DFT results

MgZn2-type ScOs2 was studied in HSE06, where its formation enthalpy equals -0.39 eV/atom.

Within r2SCAN+D3, B2 Cs1 Nb1 O6 in Pmn21, No. 31 is found to have a formation enthalpy of -2.72 eV/atom.

Within LDA, C15 HfCo2 in Fd-3m is found to have a formation enthalpy of -0.46 eV/atom. In the lab, it shows a formation enthalpy of -118.2 kJ/mol (298 K, direct synthesis calorimetry).

Within r2SCAN+D3, ilmenite nickel titanate is found to have a formation enthalpy of -2.49 eV/atom. As measured, NiTiO3 (R-3) has a formation enthalpy of -1202 kJ/mol (298 K, Kubaschewski's thermochemical tables).

Cd3 Cs2 Te4 in Ibam, No. 72 was studied in optB88-vdW, where its formation enthalpy equals -0.75 eV/atom.

Within BEEF-vdW, with its ensemble's spread, B20 cobalt monosilicide is found to have a formation enthalpy of -0.55 eV/atom. As measured, CoSi (P213) has a formation enthalpy of -100 kJ/mol (298 K).

lutetium nickel borocarbide in I4/mmm, No. 139 was studied in HSE06+D3, where its formation enthalpy equals -0.52 eV/atom.

Within r2SCAN+D3, α-Ta5Si3 in I4/mcm is found to have a formation enthalpy of -0.71 eV/atom. Experimentally, it has a formation enthalpy of -334.7 kJ/mol (tetragonal, 298 K).

barringerite (diiron phosphide) was studied in vdW-DF2, where its formation enthalpy equals -0.18 eV/atom. As measured, it has a formation enthalpy of -39 kcal/mol (298 K).

ThOTe in P4/nmm was studied in r2SCAN0 (remark: it relaxed far from the starting structure), where its formation enthalpy equals -3.04 eV/atom.

In1 Na1 O6 Te2 in Pbca, No. 61 was studied in vdW-DF3-opt2, where its formation enthalpy equals -1.45 eV/atom.

In2 Li2 Se6 Si1 in Cc, No. 9 was studied in BLYP, where its formation enthalpy equals -0.79 eV/atom.